DFT results

formula; symmetry; system; functional; remark; result; observed
InSbSe3; -; V_Se[0] (next to 1 In and 2 Sb) in a sheet, 20-site supercell; HSEsol; -; calculated E_gap (HOMO-LUMO) 0.390 eV; -
Mo3WPt4; No. 42; -; BLYP; doubtful: it includes the strain energy of another functional's geometry; energy of mixing ΔE_mix (reference states: MoPt and WPt, both in space group Pmma) -1.595 meV atom⁻¹; -
TaW2MoP4; No. 187; -; DFT-r2SCAN; -; average DOS within approximately ±0.2 eV of the Fermi level 0.391 states/eV per atom; -
GeSi3C; No. 160; Ga_Si (site 3 of 6), substitution level 1/18; HSEsol; -; average DOS within approximately ±0.4 eV of the Fermi level 0.075 states/eV per atom; -
AlB2-type NbB2; No. 191; Te_B, substitution level 1/16; DFT-r2SCAN; -; "length of lattice vector a 3.184 Å; cell length c 3.511 Å; average distance from the impurity site to the 3 nearest atoms 2.180 Å; ΔV/V (per-atom volumes) 11.38 %"; -
MoAl12; No. 204; Ti_Al, with 8.33% titanium; BEEF-vdW; -; average DOS within approximately ±0.4 eV of the Fermi level 0.515 states/eV per atom; -
Ti4Pt3NiGe4; No. 160; V_Ti[0] (site 3 of 4), 36-atom cell, chemical potentials of the pure elements; MACE-MPA-0 (machine-learned potential); -; E_form 2.96 eV; -
(11-20) Cd2Hg3S2Te3 surface; No. 160; 8.8 Å thick film; DFT-HSE06; -; calculated electronic band gap 1.65 eV; -
In4BiTe2; I41/amd; Pb substituting for Bi, 1 in 4; MS0; doubtful: it includes the strain energy of another functional's geometry; ΔE_sub 0.17 eV; -
Ta3B2; P4/mbm; S substituting for B, 1 in 12; DFT-PBEsol; -; ΔE_sub 0.58 eV; -
(10-10) Sc2Se surface; No. 194; 9.2 Å thick film; DFT-HSE06; doubtful: it includes the strain energy of another functional's geometry; surface energy γ 1.09 J/m^2; -
MnSb2Te4; No. 2; Cu_Mn (site 2 of 2), substitution level 1/4; DFT-r2SCAN; not the ground state; "net spin magnetisation per cell 14 μ_B; maximum spin magnetic moment on a single atom 4.217 μ_B"; -
SnGe11; No. 115; V_Ge[0] (site 4 of 6), supercell size: 24 atoms, chemical potential limit: Ge-rich; LAK; doubtful: it includes the strain energy of another functional's geometry; E_form 2.63 eV; -
Cd3Hg3S5Te; No. 156; -; HISS; -; "calculated widest DOS gap near the Fermi level E_F 0.377 eV; calculated E_gap (HOMO-LUMO) 0.377 eV"; -
BaTa2O6; C2/m; -; DFT-PBEsol; -; ΔE_f -3.01 eV/atom; -
(010) TiRu3P2 surface; No. 26; 6.8 Å thick film; DFT-r2SCAN; -; workfunction 3.88 eV; -
Ba2CuGa3Al4; No. 115; -; MGGAC; -; average DOS within approximately ±0.4 eV of the Fermi level 0.326 states/eV per atom; -
(100) CoIn5 surface; No. 140; 3.5 Å thick film; MS-B86bl; doubtful; total magnetic moment per atom 0.18 μB per atom; -
(100) IrBiSe surface; No. 14; 12.7 Å thick film; DFT (LDA); -; EA 4.50 eV; -
(10-10) MgZrSb2 surface; No. 164; 14.1 Å thick film; MS-B86bl; doubtful: it includes the strain energy of another functional's geometry; surface energy γ 0.75 J/m^2; -
RbAg3Se2; No. 12; -; DFT-HSE06; -; "volumetric mass density 6.094 g/cm^3; mean NN distance 2.773 Å; length of lattice vector a 16.82 Å; length of lattice vector b 4.447 Å; cell length c 9.070 Å; ∠(a, c) of the conventional cell 114.4 degrees"; a = 16.654, b = 4.407, c = 8.854 Å (diffraction, on the paper's own axes)
Sr2Ga2Ge; C2/m; (010) surface, 4.2 Å film; DFT-r2SCAN; -; average DOS within approximately ±0.2 eV of the Fermi level 0.725 states/eV per atom; -
(010) MgZn4O5 surface; No. 71; 6.4 Å thick film; r2SCAN+D3(BJ); -; ionization potential (IP) 5.09 eV; -
Ag5In2Sn; Pmmm; neutral Ag vacancy (site 2 of 4), 32-atom cell; DFT-r2SCAN; -; "mean outward NN displacement Δr around the defect -0.048 Å; maximum displacement of a host atom from its unrelaxed position 0.162 Å"; -
Sr4TaTi3O12; No. 229; V_Ti[0], 40-atom cell, chemical potentials of the pure elements; SevenNet-0 (machine-learned potential); -; E_form 9.41 eV; -
YCoC; P42/mmc; O substituting for C, 1 in 8; DFT-PBEsol; doubtful; net spin magnetisation per cell 0.000 μ_B; -
scrutinyite-type SnO2; -; Re substituting for Sn, 1 in 8; DFT-PBEsol; -; ΔE_sub 1.84 eV; -
Mn2CoAl; F-43m; Pb substituting for Al, 1 in 8; BEEF-vdW; doubtful: the moment doesn't fit the electron count, so bands are partly filled on this k-mesh; calculated E_gap (HOMO-LUMO) 0.000 eV; -
Mg9Si5; P63/m; Ca substituting for Mg (4-fold site), 1 in 18; DFT-HSE06; -; ΔE_sub -0.47 eV; -
Ag7In6; R-3m; -; r2SCAN+D4; -; volume 20.3 Å3/atom; -
Sr2Ag4GaSn3; C222; Sb substituting for Sn (4-fold site), 1 in 9; DFT-HSE06; -; average DOS within approximately ±0.4 eV of the Fermi level 0.382 states/eV per atom; -
(001) Zr2N surface; No. 141; 11.9 Å thick film; DFT-r2SCAN; -; "mean NN distance 2.241 Å; distance between the top and bottom atomic planes of the slab 9.810 Å; shortest interatomic contact 2.201 Å"; -